Calculated properties

In experiments on CoPt3 (Pm-3m), the C11 is 297 GPa (L12 ordered (Cu3Au type), single crystal, 300 K, inelastic neutron scattering) and the C44 is 102 GPa (L12 ordered (Cu3Au type), single crystal, 300 K, inelastic neutron scattering). Calculations on L12 CoPt3 with EAM (force field) yield an arithmetic mean of the Voigt and Reuss shear moduli of 80.78 GPa, a Young's modulus (Voigt–Reuss–Hill average) of 221.3 GPa, an elastic constant C11 of 356.6 GPa, an elastic constant C12 of 246.0 GPa, an elastic constant C44 of 104.1 GPa and a Voigt-Reuss-Hill Poisson ratio ν_VRH of 0.370.

Experimentally, ZnO (P63mc) has a shear modulus of 45.6 GPa (polycrystal, 298 K, density 5700 kg/m3, read from graph). Experimentally, ZnO (wurtzite, P63mc) has a Young's modulus of 124 GPa (Voigt average from measured single-crystal stiffnesses). With LDA, we obtain for rock-salt ZnO [Fm-3m] an arithmetic mean of the Voigt and Reuss shear moduli of 92.03 GPa, a Young's modulus (Voigt–Reuss–Hill average) of 242.2 GPa, an elastic constant C11 of 332.9 GPa, an elastic constant C12 of 161.8 GPa and an elastic constant C44 of 96.61 GPa.

Calculations on SrAgPb [P-62m] with PET-MAD-S 1.6 (machine-learned potential) (remark: doubtful: it relaxed to a cell whose proportions differ from the given one's by over 8%) yield an arithmetic mean of the Voigt and Reuss shear moduli of 13.22 GPa, a Young's modulus (Voigt–Reuss–Hill average) of 35.38 GPa, an elastic constant C11 of 50.99 GPa, an elastic constant C12 of 21.02 GPa, an elastic constant C13 of 35.10 GPa and an elastic constant C33 of 49.03 GPa.

With PBEsol, we obtain for ScInAl2N4 [P4/mmm] an arithmetic mean of the Voigt and Reuss shear moduli of 151.0 GPa, a Young's modulus (Voigt–Reuss–Hill average) of 368.4 GPa, an elastic constant C11 of 363.7 GPa, an elastic constant C12 of 145.1 GPa and an elastic constant C13 of 145.0 GPa.